Relaxed structures from a DFT study of C on O's site in CeO2 (Fm-3m)

They can include metastable forms and reference structures, such as a clean host or a free molecule. Learned potentials proposed many of the starting structures, and made any amorphous part.

A periodic cell (CCe39O77, charge -1, atomic moments summing to 0.7 μB), relaxed in r2SCAN:
117
Lattice="-8.1565 5.4377 8.1565 -8.1565 -8.1565 5.4377 8.1565 5.4377 8.1565" pbc="T T T"
O -1.382 -1.38 1.371
Ce -2.725 0.004 2.719
O -4.064 -4.068 4.071
O -4.081 -1.355 4.081
O -1.361 -1.36 4.079
O -4.088 1.366 4.079
O -1.384 1.352 4.099
O 1.359 1.361 4.079
Ce -5.407 -5.413 5.438
Ce -2.711 -2.71 5.438
Ce -5.437 0.005 5.438
Ce 0.003 0.004 5.427
Ce -2.724 2.719 5.444
Ce 2.718 2.717 5.428
C -6.785 -6.807 6.798
O -4.058 -4.056 6.807
O -6.801 -4.025 6.794
O -4.075 -1.351 6.794
O -1.357 -1.356 6.797
O -6.796 -1.339 6.798
O -6.8 1.358 6.794
O -4.078 1.358 6.799
O -1.359 1.361 6.805
O 1.359 1.359 6.793
O -6.789 4.06 6.778
O -4.075 4.076 6.796
O -1.355 4.077 6.8
O 1.358 4.075 6.804
O 4.075 4.077 6.798
Ce -8.183 -5.41 8.162
Ce -5.44 -2.715 8.155
Ce -8.157 0 8.156
Ce -2.716 0.001 8.157
Ce -5.441 2.715 8.158
Ce 0.001 2.716 8.156
Ce -2.712 5.439 8.157
Ce 2.716 5.435 8.156
O -9.53 -4.066 9.524
O -6.789 -4.057 9.536
O -4.077 -4.074 9.516
O -9.516 -1.361 9.515
O -6.799 -1.358 9.517
O -4.078 -1.357 9.515
O -1.359 -1.361 9.507
O -6.796 1.335 9.516
O -9.518 1.351 9.512
O -4.075 1.352 9.518
O -1.358 1.358 9.518
O 1.361 1.36 9.507
O -6.8 4.016 9.517
O -4.059 4.059 9.505
O -1.35 4.076 9.519
O 1.357 4.078 9.518
O 4.069 4.077 9.512
Ce -8.153 -2.718 10.88
Ce -2.723 -2.718 10.871
Ce -10.87 -0.003 10.871
Ce -5.437 -0.004 10.874
Ce 0.002 -0.003 10.887
Ce -8.154 2.712 10.875
Ce -2.712 2.712 10.875
Ce 2.715 2.722 10.875
Ce -5.415 5.415 10.868
Ce 0.004 5.439 10.875
O -12.214 -1.367 12.216
O -9.507 -1.357 12.234
O -6.796 -1.363 12.236
O -4.089 -1.365 12.234
O -1.385 -1.352 12.214
O -6.792 1.349 12.235
O -9.513 1.356 12.237
O -4.081 1.358 12.232
O -1.36 1.362 12.234
O 1.352 1.385 12.216
O -4.07 4.071 12.237
O -1.358 4.082 12.233
O 1.363 4.091 12.235
O -1.349 6.796 12.235
O 1.36 6.802 12.234
O -6.806 4.057 12.254
O -4.057 6.806 12.253
Ce -8.152 0 13.594
Ce -2.724 -0.003 13.594
Ce -5.441 2.717 13.594
Ce 0.002 2.725 13.596
Ce -2.716 5.442 13.595
Ce 0.003 8.156 13.59
O -1.383 1.382 14.944
O -1.37 9.504 14.947
O -12.169 -1.357 14.954
O -9.489 -1.359 14.954
O -6.795 -1.359 14.953
O -4.1 -1.359 14.954
O -1.412 -1.357 14.951
O -9.506 1.363 14.95
O -6.799 1.361 14.953
O -4.089 1.361 14.956
O -6.795 4.078 14.961
O -4.082 4.081 14.951
O -1.362 4.088 14.956
O -4.08 6.793 14.96
O -1.361 6.8 14.954
Ce -10.869 0 16.313
Ce -5.441 0.004 16.314
Ce -8.156 2.722 16.314
Ce -2.728 2.726 16.31
Ce -5.442 5.438 16.313
Ce -2.728 8.151 16.315
Ce -0.023 10.845 16.313
O -9.512 1.362 17.672
O -6.799 1.363 17.666
O -4.083 1.362 17.673
O -6.798 4.079 17.678
O -4.08 4.083 17.666
O -4.082 6.795 17.674
Ce -5.44 2.721 19.042
O -6.803 4.085 20.393

A periodic cell (CCe39O77, charge +2), relaxed in r2SCAN:
117
Lattice="-8.1565 5.4377 8.1565 -8.1565 -8.1565 5.4377 8.1565 5.4377 8.1565" pbc="T T T"
O -1.338 -1.336 1.366
Ce -2.708 0.024 2.721
O 1.354 1.353 3.236
O -4.066 -4.069 4.081
O -4.058 -1.35 4.067
O -1.347 -1.346 4.081
O -4.059 1.368 4.077
O -1.317 1.409 4.119
Ce -5.382 -5.393 5.385
Ce -2.725 -2.725 5.435
Ce -5.433 -0.011 5.426
Ce -0.078 -0.067 5.486
Ce -2.747 2.719 5.454
Ce 2.792 2.795 5.475
O 1.356 1.368 6.537
O -6.832 -4.104 6.758
O -4.096 -4.097 6.788
O -6.806 -1.376 6.789
O -4.094 -1.379 6.793
O -1.379 -1.375 6.789
O -6.794 1.346 6.79
O -1.372 1.334 6.823
O -4.087 1.354 6.794
O -6.812 4.065 6.787
O -4.082 4.083 6.79
O -1.345 4.07 6.786
O 1.388 4.097 6.813
O 4.088 4.087 6.786
C -6.795 -6.795 7.416
Ce -8.423 -5.168 8.142
Ce -5.458 -2.728 8.147
Ce -5.441 2.682 8.131
Ce 0.007 2.728 8.123
Ce -8.159 0.006 8.154
Ce -2.736 -0.02 8.164
O 1.367 1.364 9.407
O -6.84 -4.118 9.544
O -4.09 -4.094 9.505
O -9.627 -3.962 9.536
O -6.802 -1.375 9.508
O -4.089 -1.391 9.507
O -1.362 -1.369 9.509
O -9.527 -1.304 9.512
O -4.066 1.306 9.511
O -1.33 1.334 9.518
O -9.501 1.395 9.521
O -6.79 1.367 9.515
O -3.959 3.961 9.469
O -6.756 4.098 9.505
O -1.302 4.062 9.491
O 1.384 4.08 9.511
O 4.102 4.101 9.512
Ce 2.736 2.74 10.846
Ce -8.147 -2.684 10.89
Ce -2.714 -2.712 10.86
Ce -10.86 0.02 10.862
Ce -5.434 -0.004 10.87
Ce 0.017 -0.017 10.877
Ce -2.63 2.636 10.861
Ce -8.134 2.73 10.879
Ce -5.17 5.17 10.868
Ce 0.011 5.431 10.86
O -9.505 -1.358 12.229
O -4.078 -1.37 12.228
O -1.358 -1.381 12.213
O -12.22 -1.341 12.212
O -6.798 -1.341 12.233
O -4.065 1.314 12.231
O -1.32 1.326 12.222
O -9.505 1.375 12.234
O -6.791 1.385 12.235
O 1.394 1.36 12.17
O -1.306 4.064 12.219
O 1.388 4.078 12.223
O -1.376 6.787 12.225
O 1.361 6.793 12.232
O -3.965 3.966 12.259
O -6.756 4.127 12.289
O -4.123 6.754 12.271
Ce -10.841 -2.721 13.565
Ce -5.434 -2.7 13.606
Ce -8.163 0.012 13.598
Ce -2.749 -0.005 13.567
Ce -5.455 2.693 13.618
Ce 0.012 2.754 13.558
Ce -2.692 5.454 13.611
Ce 0 8.145 13.581
O -12.257 -1.401 14.931
O -9.529 -1.369 14.945
O -6.798 -1.353 14.95
O -1.333 -1.32 14.936
O -1.475 1.48 14.903
O -4.12 4.12 14.948
O -1.375 4.13 14.947
O -4.066 -1.343 14.956
O -9.54 1.346 14.959
O -6.827 1.361 14.959
O -4.134 1.381 14.958
O -6.839 4.079 15.012
O -4.075 6.833 14.981
O -1.357 6.816 14.954
O -1.355 9.519 14.961
Ce -10.884 -0.021 16.305
Ce -5.446 0.009 16.321
Ce -8.171 2.698 16.336
Ce -2.805 2.806 16.312
Ce -5.451 5.457 16.295
Ce -2.712 8.16 16.328
Ce -0.047 10.825 16.274
O -9.534 1.342 17.674
O -6.819 1.36 17.674
O -4.128 1.378 17.681
O -6.8 4.079 17.747
O -4.105 4.109 17.657
O -4.072 6.811 17.677
Ce -5.442 2.714 19.049
O -6.791 4.073 20.559

A periodic cell (CCe39O77, charge +1, atomic moments summing to 0.8 μB), relaxed in r2SCAN with forces of up to 0.18 eV/Å left:
117
Lattice="-8.1565 5.4377 8.1565 -8.1565 -8.1565 5.4377 8.1565 5.4377 8.1565" pbc="T T T"
O -1.348 -1.348 1.39
Ce -2.718 0.016 2.721
O 1.342 1.339 3.15
O -4.07 -4.075 4.086
O -4.065 -1.357 4.071
O -1.354 -1.357 4.088
O -4.063 1.364 4.077
O -1.322 1.398 4.12
Ce -5.407 -5.42 5.424
Ce -2.733 -2.735 5.438
Ce -5.437 -0.012 5.428
Ce -0.078 -0.071 5.471
Ce -2.745 2.714 5.452
Ce 2.79 2.788 5.465
O 1.354 1.361 6.531
O -6.848 -4.055 6.763
O -4.092 -4.097 6.813
O -6.807 -1.358 6.79
O -4.096 -1.383 6.793
O -1.38 -1.379 6.79
O -6.799 1.346 6.79
O -4.085 1.343 6.791
O -1.372 1.329 6.823
O -6.796 4.056 6.783
O -4.075 4.069 6.788
O -1.341 4.061 6.78
O 1.385 4.089 6.816
O 4.085 4.08 6.791
C -6.796 -6.801 7.293
Ce -8.408 -5.191 8.122
Ce -5.459 -2.733 8.147
Ce -5.443 2.674 8.13
Ce 0.004 2.722 8.123
Ce -8.163 0.001 8.154
Ce -2.735 -0.026 8.164
Ce 2.719 5.447 8.172
O 1.366 1.359 9.4
O -6.838 -4.131 9.546
O -4.086 -4.096 9.517
O -9.62 -3.977 9.527
O -6.806 -1.393 9.509
O -4.089 -1.393 9.509
O -1.362 -1.374 9.508
O -9.53 -1.316 9.514
O -6.795 1.334 9.516
O -4.067 1.298 9.512
O -1.333 1.332 9.515
O -9.506 1.385 9.521
O -6.748 4.036 9.512
O -3.963 3.956 9.465
O -1.303 4.057 9.491
O 1.38 4.073 9.514
O 4.096 4.093 9.514
Ce -5.189 5.183 10.849
Ce -8.15 -2.697 10.886
Ce -2.709 -2.716 10.87
Ce -10.871 0.01 10.87
Ce -5.437 -0.014 10.869
Ce 0.014 -0.022 10.883
Ce -2.637 2.637 10.861
Ce -8.139 2.719 10.879
Ce 2.731 2.727 10.854
Ce 0.01 5.43 10.86
O -12.215 -1.364 12.208
O -9.503 -1.363 12.229
O -4.086 -1.378 12.229
O -1.37 -1.367 12.211
O -6.801 -1.349 12.233
O -4.076 1.314 12.228
O -1.334 1.333 12.22
O -9.511 1.364 12.236
O -6.795 1.377 12.235
O 1.372 1.367 12.165
O -1.314 4.071 12.218
O 1.385 4.082 12.224
O -1.38 6.787 12.228
O 1.358 6.795 12.233
O -3.975 3.97 12.253
O -6.761 4.12 12.289
O -4.127 6.752 12.274
Ce -10.84 -2.726 13.565
Ce -8.163 0.004 13.598
Ce -2.757 -0.01 13.566
Ce -5.458 2.693 13.613
Ce 0.008 2.753 13.558
Ce -2.697 5.452 13.61
Ce -0.001 8.151 13.591
O -12.202 -1.42 14.938
O -9.508 -1.37 14.947
O -6.8 -1.358 14.95
O -1.392 -1.313 14.943
O -1.479 1.474 14.899
O -4.121 4.113 14.944
O -1.38 4.127 14.949
O -4.091 -1.35 14.957
O -9.538 1.341 14.959
O -6.828 1.356 14.958
O -4.138 1.377 14.958
O -6.838 4.074 15.006
O -4.075 6.826 14.983
O -1.359 6.814 14.956
O -1.357 9.516 14.966
Ce -10.881 -0.024 16.307
Ce -5.451 0.005 16.321
Ce -8.17 2.698 16.336
Ce -2.802 2.795 16.312
Ce -5.451 5.45 16.294
Ce -2.711 8.16 16.332
Ce -0.029 10.842 16.311
O -9.531 1.343 17.677
O -6.82 1.36 17.672
O -4.125 1.371 17.677
O -6.801 4.077 17.732
O -4.106 4.104 17.653
O -4.076 6.804 17.681
Ce -5.444 2.711 19.054
O -6.795 4.069 20.519

A periodic cell (CCe39O77, charge +4), relaxed in r2SCAN with forces of up to 0.11 eV/Å left:
117
Lattice="-8.1565 5.4377 8.1565 -8.1565 -8.1565 5.4377 8.1565 5.4377 8.1565" pbc="T T T"
O -1.476 -1.367 1.341
Ce -2.795 -0.078 2.813
O -1.366 1.406 3.976
O 1.396 1.411 3.953
O -4.005 -4.021 4.093
O -4.072 -1.357 4.097
O -1.338 -1.337 4.077
O -4.091 1.33 4.085
O -6.982 -6.78 5.02
Ce 0.015 0.023 5.424
Ce -2.705 2.704 5.439
Ce -5.228 -5.222 5.484
Ce -2.64 -2.68 5.465
Ce -5.444 -0.008 5.456
Ce 2.741 2.721 5.456
C -7.339 -6.464 6.233
O -8.549 -6.768 6.599
O -1.353 1.365 6.746
O 1.355 1.354 6.738
O -3.977 -4.004 6.836
O -6.794 -1.312 6.801
O -4.058 -1.321 6.804
O -1.326 -1.343 6.785
O -6.797 1.384 6.785
O -4.076 1.383 6.802
O -4.073 4.083 6.785
O -1.373 4.098 6.82
O 1.354 4.086 6.83
O 4.041 4.067 6.818
O -6.72 -3.956 6.858
Ce -2.718 0.014 8.137
Ce -0.005 2.735 8.132
Ce -5.413 -2.63 8.184
Ce -8.165 0.009 8.159
Ce -5.416 2.709 8.155
Ce 2.728 5.414 8.15
Ce -8.099 -5.213 8.352
O -4.062 -4.086 9.526
O -9.522 -1.328 9.523
O -6.796 -1.295 9.529
O -4.076 -1.339 9.518
O -1.365 -1.347 9.494
O 1.311 1.328 9.482
O -9.547 1.375 9.526
O -6.81 1.432 9.515
O -4.088 1.38 9.505
O -1.372 1.358 9.508
O 4.008 4.027 9.55
O -4.094 4.098 9.521
O -1.386 4.08 9.508
O 1.328 4.055 9.521
O -6.845 4.187 9.486
O -9.494 -4.011 9.574
O -6.759 -3.985 9.606
Ce -2.76 -2.726 10.833
Ce -0.078 0.031 10.825
Ce 0 5.391 10.85
Ce -8.161 -2.65 10.939
Ce -10.866 -0.01 10.873
Ce -5.45 0.028 10.872
Ce -8.151 2.706 10.903
Ce -2.718 2.726 10.856
Ce 2.679 2.699 10.87
Ce -5.373 5.393 10.945
O -1.378 -1.517 12.217
O -12.337 -1.324 12.215
O -6.814 -1.341 12.249
O -4.1 -1.342 12.223
O -1.351 1.309 12.221
O 1.395 1.258 12.223
O -9.472 1.375 12.238
O -6.78 1.382 12.231
O -4.057 1.359 12.229
O -1.352 4.035 12.232
O 1.359 4.013 12.241
O -4.079 4.068 12.223
O 1.362 6.737 12.202
O -1.346 6.754 12.213
O -9.563 -1.34 12.254
O -6.779 4.1 12.267
O -4.05 6.77 12.266
Ce -2.749 0.03 13.509
Ce 0.019 8.036 13.478
Ce -10.894 -2.707 13.596
Ce -8.144 0.011 13.609
Ce -5.439 2.708 13.619
Ce 0.019 2.712 13.602
Ce -2.705 5.394 13.604
O -1.492 9.28 14.823
O 1.342 9.515 14.844
O -6.712 -1.379 14.946
O -3.816 -1.392 14.942
O -6.777 1.348 14.94
O -4.072 1.332 14.917
O -1.345 3.993 14.948
O -4.076 4.058 14.948
O -9.529 -1.365 14.953
O -12.338 -1.314 14.984
O -1.35 1.258 14.978
O -9.468 1.361 14.959
O -6.793 4.072 15.042
O -1.377 6.685 14.95
O -4.111 6.76 14.981
Ce -0.214 10.358 16.105
Ce -10.847 -0.007 16.336
Ce -5.404 -0.026 16.283
Ce -8.147 2.69 16.33
Ce -2.706 2.716 16.289
Ce -5.462 5.404 16.33
Ce -2.838 8.038 16.326
O -9.484 1.343 17.637
O -6.739 1.303 17.61
O -4.075 4.022 17.642
O -4.04 1.322 17.651
O -4.132 6.732 17.692
O -6.804 4.042 17.933
Ce -5.335 2.632 18.955

A periodic cell (CCe39O77, charge +3, atomic moments summing to 0.8 μB), relaxed in r2SCAN:
117
Lattice="-8.1565 5.4377 8.1565 -8.1565 -8.1565 5.4377 8.1565 5.4377 8.1565" pbc="T T T"
O -1.326 -1.323 1.363
Ce -2.696 0.03 2.724
O 1.357 1.356 3.199
O -4.055 -4.061 4.075
O -4.042 -1.343 4.066
O -1.33 -1.33 4.082
O -4.042 1.371 4.082
O -1.288 1.442 4.115
Ce -5.367 -5.378 5.356
Ce -2.718 -2.72 5.437
Ce -5.426 -0.014 5.426
Ce -0.074 -0.066 5.507
Ce -2.746 2.719 5.468
Ce 2.798 2.801 5.494
O 1.36 1.374 6.539
O -6.852 -4.154 6.764
O -4.099 -4.101 6.783
O -6.803 -1.399 6.791
O -4.093 -1.381 6.795
O -1.378 -1.375 6.792
O -6.788 1.335 6.792
O -1.371 1.333 6.826
O -4.085 1.357 6.797
O -6.814 4.055 6.789
O -4.082 4.085 6.801
O -1.343 4.077 6.79
O 1.394 4.108 6.813
O 4.091 4.091 6.788
C -6.792 -6.793 7.422
Ce -5.456 -2.733 8.147
Ce -5.437 2.678 8.128
Ce 0.013 2.735 8.126
Ce -8.472 -5.109 8.161
Ce -8.155 0.012 8.157
Ce -2.736 -0.025 8.168
O 1.372 1.368 9.403
O -6.866 -4.134 9.539
O -4.1 -4.105 9.503
O -9.642 -3.939 9.547
O -6.799 -1.375 9.51
O -4.09 -1.4 9.506
O -1.36 -1.372 9.512
O -9.524 -1.291 9.514
O -4.059 1.299 9.515
O -1.319 1.33 9.522
O -9.492 1.408 9.526
O -6.782 1.388 9.519
O -3.943 3.948 9.48
O -6.728 4.146 9.514
O -1.294 4.061 9.491
O 1.393 4.085 9.509
O 4.115 4.111 9.515
Ce 2.745 2.75 10.839
Ce -8.142 -2.669 10.902
Ce -2.714 -2.712 10.857
Ce -10.848 0.031 10.861
Ce -5.427 -0.003 10.874
Ce 0.025 -0.02 10.873
Ce -2.605 2.617 10.864
Ce -8.128 2.74 10.883
Ce -5.112 5.117 10.888
Ce 0.017 5.432 10.859
O -9.499 -1.351 12.233
O -4.074 -1.369 12.23
O -1.358 -1.388 12.214
O -12.212 -1.332 12.212
O -6.794 -1.329 12.238
O -4.056 1.308 12.236
O -1.307 1.317 12.231
O -9.496 1.387 12.236
O -6.784 1.401 12.238
O 1.408 1.364 12.167
O -1.29 4.058 12.221
O 1.399 4.08 12.223
O -1.382 6.784 12.225
O 1.366 6.793 12.234
O -3.94 3.95 12.27
O -6.722 4.156 12.287
O -4.142 6.728 12.267
Ce -10.839 -2.717 13.562
Ce -5.427 -2.693 13.61
Ce -8.16 0.019 13.603
Ce -2.749 -0.004 13.564
Ce -5.457 2.691 13.633
Ce 0.023 2.754 13.552
Ce -2.678 5.456 13.622
Ce 0.001 8.138 13.577
O -12.304 -1.423 14.938
O -9.548 -1.368 14.946
O -1.279 -1.292 14.942
O -1.487 1.495 14.914
O -1.372 4.137 14.949
O -6.794 -1.35 14.952
O -4.041 -1.337 14.96
O -9.544 1.345 14.963
O -6.828 1.363 14.963
O -4.137 1.387 14.963
O -6.842 4.082 15.018
O -4.122 4.131 14.952
O -4.068 6.841 14.98
O -1.351 6.818 14.958
O -1.356 9.516 14.955
Ce -0.055 10.813 16.245
Ce -10.888 -0.023 16.305
Ce -5.445 0.012 16.327
Ce -8.172 2.694 16.343
Ce -2.821 2.829 16.317
Ce -5.45 5.464 16.3
Ce -2.708 8.162 16.331
O -9.543 1.336 17.671
O -6.821 1.359 17.68
O -4.132 1.382 17.69
O -4.106 4.117 17.661
O -4.065 6.817 17.675
O -6.798 4.079 17.756
Ce -5.441 2.712 19.051
O -6.787 4.071 20.567

A periodic cell (CCe39O77, charge +6), relaxed in r2SCAN:
117
Lattice="-8.1565 5.4377 8.1565 -8.1565 -8.1565 5.4377 8.1565 5.4377 8.1565" pbc="T T T"
O -1.378 -1.383 1.348
Ce -2.749 -0.045 2.71
O 1.574 1.582 3.155
O -4.017 -4.021 3.892
O -4.116 -1.365 4.053
O -1.392 -1.39 4.085
O -4.069 1.323 4.079
O -1.331 1.344 4.152
Ce -5.301 -5.31 4.99
Ce -2.734 -2.739 5.434
Ce -5.457 -0.055 5.402
Ce -2.823 2.659 5.493
Ce 2.757 2.764 5.471
Ce -0.12 -0.125 5.556
O 1.324 1.34 6.529
O -4.08 -4.087 6.658
O 4.066 4.067 6.75
O -9.419 -6.794 6.818
O -6.83 -1.655 6.761
O -4.116 -1.371 6.811
O -1.409 -1.412 6.815
O -6.817 1.233 6.788
O -4.136 1.335 6.803
O -1.412 1.292 6.841
O -6.832 4.003 6.808
O -4.1 4.036 6.809
O -1.352 4.015 6.77
O 1.381 4.067 6.778
O -6.568 -4.987 7.022
C -6.027 -6.024 7.566
Ce -2.617 5.313 8.046
Ce -8.168 -0.026 8.134
Ce -5.476 2.667 8.14
Ce 0.002 2.687 8.108
Ce -5.403 -2.679 8.192
Ce -2.755 -0.027 8.174
Ce -8.604 -5.296 8.296
O 1.346 1.345 9.422
O -1.319 4.023 9.449
O -6.927 -4.066 9.503
O -4.136 -4.124 9.455
O -9.505 -1.353 9.456
O -4.093 -1.395 9.517
O -1.372 -1.382 9.53
O -6.773 -1.333 9.484
O -9.507 1.343 9.502
O -1.356 1.31 9.524
O -6.816 1.411 9.514
O -4.094 1.358 9.514
O -4.013 4.1 9.523
O 1.357 4.078 9.47
O 4.071 4.082 9.485
O -6.792 4.189 9.549
O -9.71 -4.018 9.575
Ce -10.801 -0.015 10.786
Ce -2.669 2.621 10.837
Ce 2.698 2.789 10.759
Ce -0.03 5.436 10.833
Ce -8.127 -2.702 10.863
Ce -2.732 -2.72 10.878
Ce -5.454 0.01 10.89
Ce -0.034 -0.041 10.85
Ce -8.195 2.693 10.88
Ce -5.301 4.994 11.03
O -9.472 -1.415 12.191
O -4.077 -1.386 12.233
O -1.372 -1.399 12.232
O -6.79 -1.348 12.219
O -9.513 1.323 12.227
O -4.087 1.275 12.248
O -1.368 1.33 12.217
O -6.818 1.376 12.247
O 1.356 1.41 12.217
O -1.379 4.076 12.17
O 1.305 4.102 12.18
O -4.085 6.674 12.229
O -1.359 6.807 12.203
O 1.358 6.774 12.223
O -12.162 -1.377 12.274
O -4.024 3.891 12.314
O -6.81 4.114 12.332
Ce -0.113 2.812 13.472
Ce -5.454 -2.706 13.572
Ce -8.186 -0.006 13.577
Ce -2.754 -0.031 13.563
Ce -2.732 5.459 13.604
Ce -0.011 8.097 13.578
Ce -5.468 2.62 13.685
O -9.794 -1.396 14.925
O -6.894 -1.374 14.934
O -1.331 1.429 14.947
O -1.402 4.113 14.89
O -4.114 6.818 14.93
O -1.379 6.793 14.944
O -1.373 9.5 14.948
O -4.073 -1.372 14.954
O -9.516 1.318 14.978
O -6.806 1.319 14.974
O -4.07 1.342 14.974
O -6.861 4.039 15.038
O -4.138 4.088 14.982
O -13.149 -1.135 15.181
Ce -0.097 10.765 16.238
Ce -10.841 0.037 16.348
Ce -5.464 -0.034 16.331
Ce -2.816 2.785 16.308
Ce -5.456 5.425 16.305
Ce -2.743 8.124 16.294
Ce -8.174 2.676 16.356
O -4.085 6.781 17.596
O -9.573 1.332 17.68
O -6.848 1.333 17.694
O -4.178 1.336 17.693
O -4.096 4.068 17.693
O -6.807 4.054 17.763
Ce -5.467 2.654 19.026
O -6.787 4.059 20.539

A periodic cell (CCe39O77, charge +5, atomic moments summing to 0.7 μB), relaxed in r2SCAN with forces of up to 0.14 eV/Å left:
117
Lattice="-8.1565 5.4377 8.1565 -8.1565 -8.1565 5.4377 8.1565 5.4377 8.1565" pbc="T T T"
O -1.466 -1.355 1.34
Ce -2.812 -0.094 2.817
O 1.391 1.412 3.91
O -1.373 1.409 3.969
O -3.957 -4.012 4.059
O -4.075 -1.368 4.101
O -1.331 -1.336 4.079
O -4.097 1.31 4.091
O -6.988 -6.707 4.963
Ce -5.131 -5.21 5.417
Ce 0.023 0.01 5.428
Ce -2.613 -2.671 5.465
Ce -5.447 -0.037 5.456
Ce -2.725 2.69 5.457
Ce 2.75 2.712 5.454
C -7.444 -6.361 6.083
O -8.556 -6.682 6.57
O 1.36 1.348 6.711
O -1.353 1.356 6.741
O -6.739 -4.179 6.827
O -3.97 -4 6.821
O -6.782 -1.434 6.803
O -4.051 -1.332 6.809
O -1.315 -1.35 6.79
O -6.792 1.331 6.784
O -4.076 1.37 6.806
O -4.074 4.073 6.786
O -1.373 4.092 6.831
O 1.361 4.08 6.825
O 4.054 4.059 6.808
Ce -2.715 0 8.138
Ce -0.005 2.73 8.124
Ce 2.732 5.407 8.144
Ce -5.395 -2.658 8.193
Ce -8.155 -0.013 8.153
Ce -5.407 2.686 8.156
Ce -2.725 5.432 8.161
Ce -8.156 -5.196 8.436
O -4.061 -4.1 9.516
O -4.071 -1.367 9.513
O -1.357 -1.356 9.499
O -9.502 -1.33 9.516
O -6.78 -1.3 9.523
O -1.368 1.349 9.504
O 1.314 1.321 9.458
O -9.534 1.375 9.517
O -6.803 1.434 9.511
O -4.081 1.362 9.502
O 1.334 4.048 9.513
O 4.014 4.019 9.544
O -4.083 4.078 9.521
O -1.38 4.071 9.512
O -6.836 4.208 9.485
O -9.517 -4 9.614
O -6.764 -3.98 9.602
Ce -2.745 -2.732 10.841
Ce -10.838 -0.014 10.845
Ce -0.066 0.033 10.799
Ce 0.005 5.381 10.848
Ce -5.445 0.018 10.866
Ce -8.139 2.695 10.908
Ce -2.707 2.713 10.853
Ce 2.678 2.697 10.852
Ce -8.149 -2.642 10.956
Ce -5.348 5.366 10.96
O -1.354 -1.535 12.236
O -12.326 -1.326 12.201
O -9.554 -1.344 12.25
O -4.088 -1.349 12.22
O -1.332 1.288 12.23
O 1.43 1.269 12.198
O -9.448 1.373 12.238
O -6.771 1.371 12.231
O -4.048 1.35 12.224
O -1.345 4.014 12.233
O 1.355 4.007 12.239
O -4.064 4.052 12.227
O -1.343 6.742 12.211
O 1.365 6.724 12.202
O -6.805 -1.344 12.251
O -6.77 4.092 12.271
O -4.046 6.756 12.263
Ce -2.767 0.03 13.508
Ce 0.025 8.015 13.477
Ce -8.139 0.005 13.614
Ce -5.438 2.696 13.62
Ce 0.013 2.686 13.588
Ce -2.693 5.384 13.608
O -1.472 9.265 14.832
O -6.712 -1.389 14.945
O -3.818 -1.399 14.945
O -6.778 1.339 14.944
O -4.079 1.323 14.914
O -4.072 4.05 14.947
O -1.336 3.988 14.939
O -1.366 6.676 14.948
O 1.348 9.497 14.852
O -9.542 -1.374 14.953
O -12.371 -1.32 14.969
O -1.367 1.267 15.006
O -9.467 1.354 14.965
O -6.791 4.063 15.042
O -4.106 6.755 14.975
Ce -0.198 10.328 16.112
Ce -10.843 -0.023 16.337
Ce -5.409 -0.038 16.285
Ce -8.139 2.678 16.333
Ce -2.711 2.715 16.284
Ce -5.458 5.395 16.319
Ce -2.833 8.027 16.318
O -9.485 1.328 17.643
O -6.741 1.293 17.616
O -4.046 1.307 17.648
O -4.065 4.012 17.634
O -4.124 6.721 17.677
O -6.797 4.03 17.928
Ce -5.328 2.617 18.933

A periodic cell (CCe20O39, charge +6), relaxed in HSE06:
60
Lattice="-2.7188 5.4377 8.1565 8.1565 5.4377 2.7188 -8.1565 5.4377 -2.7188" pbc="T T T"
O -4.979 7.038 -1.071
C -6.008 7.577 -0.531
Ce -2.603 2.649 -0.067
Ce -5.289 4.976 0.125
Ce -2.722 8.248 0.089
O -6.576 7.018 0.467
O -1.283 4.199 1.347
O -4.12 9.477 1.331
O -3.961 3.921 1.415
O 1.336 6.539 1.377
O -4.091 6.712 1.417
O -1.383 6.914 1.369
O 1.399 9.453 1.362
O -1.381 9.557 1.364
O 1.633 3.179 1.652
Ce -2.659 10.864 2.705
Ce 2.794 5.525 2.754
Ce -2.784 5.556 2.759
Ce 0 8.126 2.761
Ce -5.404 8.21 2.75
Ce -0.41 2.92 2.855
O 4.192 6.716 4.021
O -4.053 9.501 4.022
O 1.229 4.122 4.122
O -4.102 6.844 4.109
O -1.327 6.829 4.121
O 6.971 6.847 4.073
O 1.453 6.851 4.1
O -9.508 9.525 4.088
O -6.76 9.484 4.096
O -1.352 9.523 4.113
O 1.371 9.576 4.089
O -3.995 12.205 4.055
O -1.302 12.268 4.122
O -1.525 4.165 4.152
Ce -5.33 10.743 5.329
Ce -2.704 8.125 5.445
Ce 0.029 5.428 5.458
Ce 2.829 8.082 5.466
Ce -0.132 10.861 5.466
Ce -2.822 13.63 5.479
O 1.263 12.255 6.536
O -4.022 9.477 6.74
O 1.381 9.55 6.678
O -4.058 6.741 6.793
O 4.011 9.515 6.844
O -6.701 9.569 6.801
O -4.374 12.222 6.812
O -1.532 12.289 6.817
O -1.324 6.823 6.922
O 1.456 6.78 6.869
O -1.336 9.604 6.871
Ce 0.149 8.284 7.784
Ce 2.699 10.888 8.134
Ce -2.885 11.025 8.092
Ce -0.02 13.572 8.09
Ce -2.765 16.216 8.074
O 1.389 9.574 9.423
O 1.359 12.308 9.438
O 4.091 9.504 9.567
